Simulation summary

| compound | symmetry | theory | volume [Å³/atom] | measured |
|---|---|---|---|---|
| rock-salt PbSe | - | DFT (r2SCAN) | 29.5 | volume = 28.71 Å³/atom (diffraction) |
| Fe5Al8 intermetallic | I-43m | DFT (r2SCAN) | 13.2 | - |